Q: What does r²SCAN give for CeFe4B4 (space group P42/n)?
A: The max. atomic moment is 1.50 μB, the saturation magnetisation μ_0M_s is 0.00 T, the magnitude of the spin polarisation of the Fermi-level density of states is 0.00 % and the min(E_non-FM) − EFM is -30 meV per magnetic atom.

Q: What does r²SCAN give for Ti3V2Ge3 (space group P63/mcm)?
A: The max. atomic moment is 1.10 μB, the saturation magnetisation μ_0M_s is 0.00 T, the magnitude of the spin polarisation of the Fermi-level density of states is 0.00 % and the min(E_non-FM) − EFM is -52 meV per magnetic atom.

Task: estimate the r2SCAN+U result for triclinic CuPtF6 (space group P-1) (remark: the magnetic order is undecided).
Answer: max. atomic moment 0.81 μB, saturation magnetisation μ_0M_s 0.12 T and min(E_non-FM) − EFM 0.0 meV per magnetic atom

Task: estimate the r²SCAN result for orthorhombic TiMo3Mn2B4 (space group Amm2).
Answer: max. atomic moment 2.64 μB, saturation magnetisation μ_0M_s 0.00 T, magnitude of the spin polarisation of the Fermi-level density of states 0.00 % and min(E_non-FM) − EFM -5 meV per magnetic atom

Q: What does r²SCAN give for tetragonal Fe3Ni12Ge (space group P4/mmm) (remark: the magnetic order is undecided)?
A: The max. atomic moment is 3.22 μB, the saturation magnetisation μ_0M_s is 1.13 T, the magnitude of the spin polarisation of the Fermi-level density of states is 54 % and the min(E_non-FM) − EFM is 3 meV per magnetic atom.

Q: What does r²SCAN give for hexagonal Zr3Ti2Si3 (space group P63/mcm) (remark: the magnetic order is undecided)?
A: The max. atomic moment is 0.28 μB, the saturation magnetisation μ_0M_s is 0.00 T, the magnitude of the spin polarisation of the Fermi-level density of states is 0.00 % and the min(E_non-FM) − EFM is -5 meV per magnetic atom.

Task: estimate the r2SCAN+rVV10 result for β-manganese sulfide.
Answer: max. atomic moment 4.09 μB, saturation magnetisation μ_0M_s 0.00 T and min(E_non-FM) − EFM -210 meV per magnetic atom
Experiment gives it an ordered moment of 5 μB (β, zinc blende, for Mn).

Q: What does r2SCAN+U give for rhombohedral Mn2FeTaO6 (space group R3)?
A: The max. atomic moment is 4.18 μB, the saturation magnetisation μ_0M_s is 0.00 T and the min(E_non-FM) − EFM is -64 meV per magnetic atom.

Q: What does r²SCAN give for MnPd3Cu4 (space group R-3m)?
A: The max. atomic moment is 4.08 μB, the saturation magnetisation μ_0M_s is 0.51 T, the magnitude of the spin polarisation of the Fermi-level density of states is 7 % and the min(E_non-FM) − EFM is 4 meV per magnetic atom.

Q: What does r2SCAN+U give for Ba3Ti3O8 (space group P-1)?
A: The max. atomic moment is 0.64 μB, the saturation magnetisation μ_0M_s is 0.00 T and the min(E_non-FM) − EFM is -68 meV per magnetic atom.

Q: What does r²SCAN give for tetragonal Ba3Sn2 (space group P4/mbm) (remark: the magnetic order is undecided)?
A: The max. atomic moment is 0.08 μB, the saturation magnetisation μ_0M_s is 0.02 T and the magnitude of the spin polarisation of the Fermi-level density of states is 31 %.

Task: estimate the r²SCAN result for tetragonal cesium hexabromotungstate(IV) (Cs2WBr6) (space group I4/mmm).
Answer: max. atomic moment 1.30 μB and saturation magnetisation μ_0M_s 0.00 T

Task: estimate the r2SCAN+U result for tetragonal Ba2La2Cu2Ti2O11 (space group P4/mmm).
Answer: max. atomic moment 0.59 μB, saturation magnetisation μ_0M_s 0.00 T and min(E_non-FM) − EFM -165 meV per magnetic atom

Q: What does r²SCAN give for tetragonal Sc2Co (space group I4/mcm)?
A: The max. atomic moment is 0.89 μB, the saturation magnetisation μ_0M_s is 0.00 T and the magnitude of the spin polarisation of the Fermi-level density of states is 0.00 %.

Q: What does r2SCANh give for cubic MgMo2O4 (space group Fd-3m)?
A: The max. atomic moment is 1.58 μB and the saturation magnetisation μ_0M_s is 0.00 T.

Task: estimate the r²SCAN result for palladium (Pd).
Answer: max. atomic moment 0.44 μB, saturation magnetisation μ_0M_s 0.32 T, magnitude of the spin polarisation of the Fermi-level density of states 79 % and min(E_non-FM) − EFM 12 meV per magnetic atom

Task: estimate the r2SCAN+U result for rhombohedral MgMnO3 (space group R-3).
Answer: max. atomic moment 2.64 μB, saturation magnetisation μ_0M_s 0.72 T and min(E_non-FM) − EFM 2 meV per magnetic atom
Experimentally, MgMnO3 (R-3) has an ordered moment of 2.527 μB (for Mn, 3 K, powder neutron diffraction).

Q: What does r2SCAN+U give for monoclinic NaYMnWO6 (space group P21)?
A: The max. atomic moment is 4.16 μB, the saturation magnetisation μ_0M_s is 0.00 T and the min(E_non-FM) − EFM is -4.1 meV per magnetic atom.

Q: What does r²SCAN give for tetragonal MnFeAl (space group P4/nmm)?
A: The max. atomic moment is 3.55 μB, the saturation magnetisation μ_0M_s is 0.00 T, the magnitude of the spin polarisation of the Fermi-level density of states is 0.00 % and the min(E_non-FM) − EFM is -5 meV per magnetic atom.

Task: estimate the r²SCAN result for Li5Ni2Fe5O12 (space group C2).
Answer: max. atomic moment 3.88 μB, saturation magnetisation μ_0M_s 0.49 T and min(E_non-FM) − EFM -109 meV per magnetic atom

Q: What does r²SCAN give for V2Cr2C3 (space group Cmcm) (remark: the magnetic order is undecided)?
A: The max. atomic moment is 1.70 μB.

Task: estimate the r²SCAN result for hexagonal ScRh3B2 (space group P6/mmm) (remark: the magnetic order is undecided).
Answer: max. atomic moment 0.24 μB, saturation magnetisation μ_0M_s 0.00 T, magnitude of the spin polarisation of the Fermi-level density of states 0.00 % and min(E_non-FM) − EFM -1 meV per magnetic atom

Task: estimate the r²SCAN result for monoclinic MnFeB2 (space group P21/m).
Answer: max. atomic moment 2.17 μB, saturation magnetisation μ_0M_s 1.48 T, magnitude of the spin polarisation of the Fermi-level density of states 17 % and min(E_non-FM) − EFM 59 meV per magnetic atom
As measured, MnFeB2 (alloy, Pnma) has a saturation moment per atom of 0.6816 μB (magnetometry).

Task: estimate the r²SCAN result for tetragonal FeCrTeO6 (space group P42nm).
Answer: max. atomic moment 3.90 μB, saturation magnetisation μ_0M_s 0.25 T and min(E_non-FM) − EFM -76 meV per magnetic atom